Calculated properties

alpha-PbO2-type SnO2 | Boltzmann equation in r2SCAN+rVV10 | off-diagonal fraction κOD/κL at room temperature (BTE, r2SCAN): 0.89 % | κph anisotropy ratio (max/min, 300 K, r2SCAN-BTE): 1.27 | lattice thermal conductivity along the least conductive direction at room temperature (BTE, r2SCAN): 25.11 W/m-K | r2SCAN BTE mode-averaged phonon linewidth normalized by frequency at room temperature: 0.68 % | isotropically averaged lattice contribution to the thermal conductivity at room temperature (vdW-corrected r2SCAN): 28.14 W/m-K [observed: SnO2 (P42/mnm): thermal conductivity = 30.3 W/(m K) (ceramic, 311 K, 98% SnO2, bulk density 6.62 g/cm3)]
SnTi2O6 (P-31m) | Boltzmann equation in r2SCAN | off-diagonal fraction κOD/κL at room temperature (BTE, r2SCAN): 7.95 % | κL,max/κL,min (r2SCAN, 300 K): 1.03 | r2SCAN phonon thermal conductivity κph in the direction of poorest heat conduction at room temperature: 7.73 W/m-K | r2SCAN average phonon linewidth-to-frequency ratio at room temperature: 5.7 % | orientation-averaged phonon thermal conductivity at room temperature from r²SCAN Boltzmann transport calculations: 7.90 W/m-K
Ni2Gd7Te2 (Imm2) | Boltzmann equation in r2SCAN | off-diagonal fraction κOD/κL at room temperature (BTE, r2SCAN): 7.51 % | r2SCAN BTE mode-averaged phonon linewidth normalized by frequency at room temperature: 1.56 %
Sr3CaO4 (Cmmm) | Boltzmann equation in r2SCAN | off-diagonal fraction κOD/κL at room temperature (BTE, r2SCAN): 5.00 % | κph anisotropy ratio (max/min, 300 K, r2SCAN-BTE): 1.17 | lattice thermal conductivity along the least conductive direction at room temperature (BTE, r2SCAN): 6.28 W/m-K | r2SCAN BTE mode-averaged phonon linewidth normalized by frequency at room temperature: 3.10 % | avg. lattice thermal conductivity (LTC) at room temperature with the r2SCAN meta-GGA: 6.91 W/m-K
Ga4GeSb2Te (I-42m) | Boltzmann equation in r2SCAN+rVV10 | off-diagonal fraction κOD/κL at room temperature (BTE, r2SCAN): 0.77 % | κph anisotropy ratio (max/min, 300 K, r2SCAN-BTE): 1.14 | lattice thermal conductivity along the least conductive direction at room temperature (BTE, r2SCAN): 12.35 W/m-K | r2SCAN BTE mode-averaged phonon linewidth normalized by frequency at room temperature: 0.76 % | orientation-averaged phonon thermal conductivity at room temperature from r²SCAN Boltzmann transport calculations: 13.47 W/m-K
Mg2Sc3CrS8 (R-3m) | Boltzmann equation in r2SCAN | off-diagonal fraction κOD/κL at room temperature (BTE, r2SCAN): 2.79 % | r2SCAN BTE mode-averaged phonon linewidth normalized by frequency at room temperature: 0.99 %
BeCu2GeTe4 (I-4) | Boltzmann equation in r2SCAN | off-diagonal fraction κOD/κL at room temperature (BTE, r2SCAN): 0.50 % | κph anisotropy ratio (max/min, 300 K, r2SCAN-BTE): 1.10 | lattice thermal conductivity along the least conductive direction at room temperature (BTE, r2SCAN): 10.84 W/m-K | r2SCAN BTE mode-averaged phonon linewidth normalized by frequency at room temperature: 1.06 % | avg. lattice thermal conductivity (LTC) at room temperature with the r2SCAN meta-GGA: 11.55 W/m-K
Cu2InTe3 (Cc) | Boltzmann equation in r2SCAN+rVV10 | off-diagonal fraction κOD/κL at room temperature (BTE, r2SCAN): 1.27 % | average frequency-normalised phonon broadening at room temperature from r2SCAN including dispersion interactions: 1.2 %
BiAl2As (I-42d) | Boltzmann equation in r2SCAN+rVV10 | off-diagonal fraction κOD/κL at room temperature (BTE, r2SCAN): 0.51 % | κph anisotropy ratio (max/min, 300 K, r2SCAN-BTE): 1.18 | lattice thermal conductivity along the least conductive direction at room temperature (BTE, r2SCAN): 17.19 W/m-K | r2SCAN BTE mode-averaged phonon linewidth normalized by frequency at room temperature: 0.35 % | isotropically averaged lattice contribution to the thermal conductivity at room temperature (vdW-corrected r2SCAN): 19.26 W/m-K
InCuSiS4 (I-4) | Boltzmann equation in r2SCAN+rVV10 | off-diagonal fraction κOD/κL at room temperature (BTE, r2SCAN): 1.12 % | κph anisotropy ratio (max/min, 300 K, r2SCAN-BTE): 1.42 | lattice thermal conductivity along the least conductive direction at room temperature (BTE, r2SCAN): 6.89 W/m-K | r2SCAN BTE mode-averaged phonon linewidth normalized by frequency at room temperature: 2.58 % | orientation-averaged phonon thermal conductivity at room temperature from r²SCAN Boltzmann transport calculations: 7.85 W/m-K
cubic CdTe | Boltzmann equation in r2SCAN+rVV10 | off-diagonal fraction κOD/κL at room temperature (BTE, r2SCAN): 1.63 % | κph anisotropy ratio (max/min, 300 K, r2SCAN-BTE): 1.00 | lattice thermal conductivity along the least conductive direction at room temperature (BTE, r2SCAN): 5.52 W/m-K | r2SCAN BTE mode-averaged phonon linewidth normalized by frequency at room temperature: 2.69 % | isotropically averaged lattice contribution to the thermal conductivity at room temperature (vdW-corrected r2SCAN): 5.52 W/m-K [observed: thermal conductivity = 6.2 W/(m K)]
AlMg2CuS4 (I-42m) | Boltzmann equation in r2SCAN | off-diagonal fraction κOD/κL at room temperature (BTE, r2SCAN): 2.90 % | κph anisotropy ratio (max/min, 300 K, r2SCAN-BTE): 1.02 | r2SCAN phonon thermal conductivity κph in the direction of poorest heat conduction at room temperature: 6.04 W/m-K | r2SCAN BTE mode-averaged phonon linewidth normalized by frequency at room temperature: 2.33 % | orientation-averaged phonon thermal conductivity at room temperature from r²SCAN Boltzmann transport calculations: 6.09 W/m-K
ZnAlON (Pmc21) | Boltzmann equation in r2SCAN | off-diagonal fraction κOD/κL at room temperature (BTE, r2SCAN): 0.66 % | κph anisotropy ratio (max/min, 300 K, r2SCAN-BTE): 1.31 | lattice thermal conductivity along the least conductive direction at room temperature (BTE, r2SCAN): 22.18 W/m-K | r2SCAN BTE mode-averaged phonon linewidth normalized by frequency at room temperature: 1.04 % | avg. lattice thermal conductivity (LTC) at room temperature with the r2SCAN meta-GGA: 25.8 W/m-K
KSbO3 (R-3) | Boltzmann equation in r2SCAN | off-diagonal fraction κOD/κL at room temperature (BTE, r2SCAN): 3.29 % | r2SCAN+rVV10 anisotropy ratio (max/min) of the lattice thermal conductivity at room temperature: 2.98 | lowest directional κL at room temperature (r2SCAN+vdW): 2.73 W/m-K | average frequency-normalised phonon broadening at room temperature from r2SCAN including dispersion interactions: 1.64 % | ⟨κ_latt⟩ at room temperature (r2SCAN, plus dispersion for layers and chains): 6.33 W/m-K
tetradymite (Bi2Te2S) | Boltzmann equation in r2SCAN+rVV10 | off-diagonal fraction κOD/κL at room temperature (BTE, r2SCAN): 5.29 % | κph anisotropy ratio (max/min, 300 K, r2SCAN-BTE): 3.54 | lowest directional κL at room temperature (r2SCAN+vdW): 0.765 W/m-K | average frequency-normalised phonon broadening at room temperature from r2SCAN including dispersion interactions: 2.9 % | orientation-averaged phonon thermal conductivity at room temperature from r²SCAN Boltzmann transport calculations: 2.06 W/m-K
CuAu-I ordered GaInAs2 | Boltzmann equation in r2SCAN | off-diagonal fraction κOD/κL at room temperature (BTE, r2SCAN): 0.24 % | κph anisotropy ratio (max/min, 300 K, r2SCAN-BTE): 1.15 | lattice thermal conductivity along the least conductive direction at room temperature (BTE, r2SCAN): 19.31 W/m-K | r2SCAN BTE mode-averaged phonon linewidth normalized by frequency at room temperature: 0.80 % | avg. lattice thermal conductivity (LTC) at room temperature with the r2SCAN meta-GGA: 21.2 W/m-K [observed: In0.5Ga0.5As (alloy, F-43m): thermal conductivity = 0.05 W/(cm K), or 5 W/(m K) (polycrystal, lattice part, minimum of the alloy series)]
SnIn4Te7 (Pmn21) | Boltzmann equation in r2SCAN+rVV10 | off-diagonal fraction κOD/κL at room temperature (BTE, r2SCAN): 17.10 % | κph anisotropy ratio (max/min, 300 K, r2SCAN-BTE): 1.74 | lattice thermal conductivity along the least conductive direction at room temperature (BTE, r2SCAN): 0.42 W/m-K | r2SCAN BTE mode-averaged phonon linewidth normalized by frequency at room temperature: 2.35 % | orientation-averaged phonon thermal conductivity at room temperature from r²SCAN Boltzmann transport calculations: 0.53 W/m-K
Al4Sb3As (P-43m) | Boltzmann equation in r2SCAN+rVV10 | off-diagonal fraction κOD/κL at room temperature (BTE, r2SCAN): 0.00 % | κph anisotropy ratio (max/min, 300 K, r2SCAN-BTE): 1.00 | lattice thermal conductivity along the least conductive direction at room temperature (BTE, r2SCAN): 43.72 W/m-K | r2SCAN BTE mode-averaged phonon linewidth normalized by frequency at room temperature: 0.30 % | orientation-averaged phonon thermal conductivity at room temperature from r²SCAN Boltzmann transport calculations: 43.72 W/m-K
CuAu-ordered AgInSe2 (P-4m2) | Boltzmann equation in r2SCAN | off-diagonal fraction κOD/κL at room temperature (BTE, r2SCAN): 7.47 % | κph anisotropy ratio (max/min, 300 K, r2SCAN-BTE): 1.49 | lattice thermal conductivity along the least conductive direction at room temperature (BTE, r2SCAN): 0.88 W/m-K | r2SCAN BTE mode-averaged phonon linewidth normalized by frequency at room temperature: 6.08 % | orientation-averaged phonon thermal conductivity at room temperature from r²SCAN Boltzmann transport calculations: 1.17 W/m-K [observed: AgInSe2 (I-42d): thermal conductivity = 0.99 W/(m K) (polycrystal, 300 K)]
In2Mn2O7 (Fd-3m) | Boltzmann equation in r2SCAN | off-diagonal fraction κOD/κL at room temperature (BTE, r2SCAN): 27.00 % | r2SCAN average phonon linewidth-to-frequency ratio at room temperature: 4.8 %
olivine-type Mn2SiS4 (Pnma) | Boltzmann equation in r2SCAN | off-diagonal fraction κOD/κL at room temperature (BTE, r2SCAN): 11.75 % | r2SCAN BTE mode-averaged phonon linewidth normalized by frequency at room temperature: 2.82 %
SnS2 (Fd-3m) | Boltzmann equation in r2SCAN | off-diagonal fraction κOD/κL at room temperature (BTE, r2SCAN): 4.89 % | κph anisotropy ratio (max/min, 300 K, r2SCAN-BTE): 1.00 | lattice thermal conductivity along the least conductive direction at room temperature (BTE, r2SCAN): 6.53 W/m-K | r2SCAN BTE mode-averaged phonon linewidth normalized by frequency at room temperature: 1.93 % | orientation-averaged phonon thermal conductivity at room temperature from r²SCAN Boltzmann transport calculations: 6.53 W/m-K [observed: SnS2 (P-3m1): thermal conductivity = 3.45 W/(m K) (nanostructure, 16 nm, in the basal plane, 295 K, microfabricated thermoelectric measurement platform)]
Na2Sn(C2O4)2 (C2/c) | Boltzmann equation in r2SCAN | off-diagonal fraction κOD/κL at room temperature (BTE, r2SCAN): 40.52 % | κph anisotropy ratio (max/min, 300 K, r2SCAN-BTE): 1.42 | lattice thermal conductivity along the least conductive direction at room temperature (BTE, r2SCAN): 0.76 W/m-K | r2SCAN BTE mode-averaged phonon linewidth normalized by frequency at room temperature: 7.22 % | avg. lattice thermal conductivity (LTC) at room temperature with the r2SCAN meta-GGA: 0.877 W/m-K
Ba3InAs3 (Pnma) | Boltzmann equation in r2SCAN+rVV10 | off-diagonal fraction κOD/κL at room temperature (BTE, r2SCAN): 10.00 % | κph anisotropy ratio (max/min, 300 K, r2SCAN-BTE): 2.16 | lattice thermal conductivity along the least conductive direction at room temperature (BTE, r2SCAN): 0.95 W/m-K | r2SCAN BTE mode-averaged phonon linewidth normalized by frequency at room temperature: 1.80 % | isotropically averaged lattice contribution to the thermal conductivity at room temperature (vdW-corrected r2SCAN): 1.3 W/m-K